Compound, Symmetry, System, Functional, Remark, Calculated band gap [eV], experiment
Al4 Ga4 Se7 Te1, P3m1, -1.5% (0001) biaxial strain, r²SCAN+D3(BJ), -, 0.8, -
Fe3 Ge1 O4, I-42m, -, HSE06 hybrid DFT, not the ground state, 0.0, -
C4 Cr1 Hf1 Zr2, C2/m, -, r2SCAN meta-GGA, -, 0.0, -
Cs2SrSe2O8, R-3m, -, DFT (PBEsol), -, 3.9, -
Hf2PtNiSi4, Pm, -, AM05, -, 0.0, -
C₁₀H₁₂N₄O₅Te, P1, -, HISS, -, 4.2, -
Cl1 F3 Ge1, Cmc2₁, at 4 gigapascals, r²SCAN+D3(BJ), -, 5.0, -
δ-WC, -, "ε = +3% along [11-20], all other strain components zero", HSE06 hybrid DFT, -, 0.0, "unstrained WC (P-6m2): band gap 0 eV (a metal, no gap)"
Mg2Hg6S5Se3, P3m1, -, HSE06 hybrid DFT, -, 0.4, -
15R-ZnS, R3m, +3% (0001) biaxial strain, r2SCAN meta-GGA, -, 2.4, unstrained ZnS (phase not stated): band gap 3.54 eV (298 K)
antifluorite Rb₂O, -, at 2 gigapascals, HSE06 hybrid DFT, -, 2.9, -
BeMn4Se3Te2, Imm2, -, HSE06 hybrid DFT, not the ground state, 1.4, -
B2 InTe, -, at 3 gigapascals, HSE06 hybrid DFT, -, 0.0, "InTe (tetragonal TlSe-type, I4/mcm) at ambient pressure: band gap 0.4 eV (77 K, scanning tunnelling spectroscopy)"
As1 Li3 S1 Se3, Cc, -, DFT (PBEsol), -, 0.0, -
C₂₂H₂₄S₂, P-1, at 1.5 gigapascals, r²SCAN+rVV10, -, 2.6, -
Cd1 Hg1 S4 Zn2, I-42m, +1% uniaxial deformation along [001], EV93, -, 1.6, -
ordered W₀.₂₅Mo₀.₇₅Se₂, P-6m2, -2% (0001) biaxial strain, MGGAC, -, 1.2, -
C1 Mo2 Pr1 Si2, P4/mmm, -0.75% (001) biaxial strain, r2SCAN meta-GGA, 4f levels left out, 0.0, -
C₄H₂N₁₀O₇, Pc, -, DD-PBE0, -, 4.5, -
Au3 Sb1 Sr4, I4/mmm, -2% (001) biaxial strain, DFT (PBEsol), -, 0.0, -
ordered CdS₀.₈Se₀.₂, R3m, -1% (0001) biaxial strain, r2SCAN meta-GGA, -, 1.1, -
Al3PAs2, I-4m2, on the lattice of Ga3PAs2, GW (G0W0 from r²SCAN), -, 2.3, -
N4 Sn3 Y1, P6₃/mmc, -, optB88-vdW, -, 0.0, -
CaSn2Te3, P-3m1, -, r2SCAN meta-GGA, -, 0.8, -
Pt3 Se8 W1, C2/m, -, PBEsol+SOC, -, 0.0, -
F6 Se1, Im-3m, at 6 gigapascals, rev-vdW-DF2, -, 3.6, -
Hf2 Se5 Te1 Zr1, P3m1, -, rev-vdW-DF2, -, 0.0, -
Nb3 S4 Se4 Ti1, P3m1, -, HISS, -, 0.0, -
Mg1 Pb3 Se4, R-3m, -, optB88-vdW, -, 0.5, -
Ge4 Ir1 Ni4 Pd1 Si2, I4mm, +1.6% (100) biaxial strain, DFT (PBEsol), -, 0.0, -
As2 Ge1 O7, P6₃/m, -, HSE06 hybrid DFT, -, 4.8, -
As1 C2 V4 Zn1, P-6m2, -0.75% uniaxial deformation along [11-20], HSE12s, -, 0.0, -